Q: What does DFT (r2SCAN) give for cubic Nd₃S₄ (No. 220)?
A: The atomic volume is 23 A^3/atom.
Experiment gives it a volume of 22.13 Å³/atom (diffraction).

Q: What does hybrid DFT (HSE06) give for cubic HgMg₃Te₄ (No. 215)?
A: The computed minimum direct band gap is 1.97 eV, the computed electronic band gap E_g with SOC included is 1.68 eV, the mass density is 4.77 g cm⁻³ and the energy relative to competing phases is 8 meV per atom.